{"formula": "zinc-blende GaP", "sg": "F-43m", "xc": "RPBE", "atomic volume [Å3/atom]": 21, "lab value": "volume = 20.24 Å³/atom (diffraction)"}
{"formula": "GeBi₂Te₄", "sg": "#166", "case": "+2% biaxial strain in the (0001) plane", "xc": "LDA", "atomic volume [Å3/atom]": 32, "lab value": "unstrained GeBi2Te4 (R-3m): volume = 29.61 Å³/atom (diffraction)"}
{"formula": "Li₂SrTaNbS₇", "sg": "#65", "xc": "MACE-MPA-0 (machine-learned potential)", "remark": "doubtful: it relaxed to a cell whose proportions differ from the given one's by over 8%", "atomic volume [Å3/atom]": 22}
{"formula": "Eu3PBi", "sg": "P-6m2", "xc": "PBE", "atomic volume [Å3/atom]": 40}